First-principles data

- TiFe [Pm-3m]: rev-vdW-DF2 volume 13 Å³ per atom [observed: volume = 13.18 Å³/atom (diffraction)]
- Gd(NO<sub>3</sub>)(OH)<sub>2</sub> [P2<sub>1</sub>]: r2SCAN unit-cell parameter a 6.343 angstrom, unit cell dimension b 3.739 angstrom, length of lattice vector c 7.744 angstrom, beta 96.70 deg
- BaIrO<sub>3</sub> [Pm-3m]: RPBE enthalpy of formation -1.3 eV per atom
- InP, on the r2SCAN+rVV10 structure: PBE0 computed VBM–CBM gap 2.0 eV [observed: band gap = 1.3 eV (p-type)]
- tetragonal TlS [I4/mcm]: RPBE enthalpy of formation -0.2 eV per atom [observed: formation enthalpy = -52.72 kJ/mol (298 K)]
- rutile ZnF2 [P42/mnm]: r2SCANh (remark: the highest polar mode's) zone-center TO phonon frequency 392 cm^-1
- beta-AgI [P63mc]: LAK unit-cell parameter a 4.752 angstrom, length of lattice vector c 7.824 angstrom [observed: a = 4.596, c = 7.5 Å (iodargyrite, zincite type, 298 K, X-ray diffraction)]
- double perovskite Ba<sub>2</sub>NiWO<sub>6</sub>: vdW-DF-cx spin magnetic moment μ<sub>S</sub> on the nickel atom 1.54 Bohr magnetons [observed: ordered moment = 2.3 μB (perovskite, for Ni, neutron diffraction)]
- Na<sub>2</sub>SrGeS<sub>4</sub> [R3c]: PBEsol unit-cell parameter a 23.487 angstrom, length of lattice vector c 6.903 angstrom [observed: a = 23.543, c = 6.946 Å (296 K, diffraction)]
- perite PbBiO<sub>2</sub>Cl: vdW-DF2 unit-cell parameter a 5.829 angstrom, unit cell dimension b 13.020 angstrom, length of lattice vector c 5.771 angstrom [observed: a = 5.627, b = 12.425, c = 5.575 Å (diffraction, on the paper's own axes)]
- tetragonal CsO<sub>2</sub>: HSE06 enthalpy of formation -0.8 eV per atom [observed: formation enthalpy = -137.64 kcal/mol for Cs2O4]
- NaCl-type SrTe: HSE06 computed VBM–CBM gap 2.5 eV [observed: smallest direct gap = 3.6 eV (optical spectroscopy)]
- rutile-type FeF<sub>2</sub>: revPBE+D3 (remark: D3 may have made this false) modulus of elasticity in shear (isotropic) 30.9 GPa, polycrystalline Young's modulus E 83.4 GPa, effective isotropic Poisson ratio 0.351, elastic constant C<sub>11</sub> 110 GPa, elastic constant C<sub>12</sub> 85.1 GPa, elastic constant C<sub>13</sub> 77.6 GPa [observed: C11 = 121.1 GPa (298 K), C12 = 98.72 GPa (1.5 K), C13 = 93.04 GPa (1.5 K)]
- CdI2-type TiCl2 [P-3m1]: r2SCAN+D3 enthalpy of formation -1.8 eV per atom [observed: formation enthalpy = -515 kJ/mol (CdI2 type)]
- Tl2S [R3]: optB86b-vdW enthalpy of formation -0.4 eV per atom [observed: Tl2S (anti-CdI2 type): formation enthalpy = -97 kJ/mol]
- LaRhO3 [Pnma]: rev-vdW-DF2 computed smallest direct band-gap energy E<sub>g</sub>,dir 0.58 eV [observed: band gap = 1.35 eV]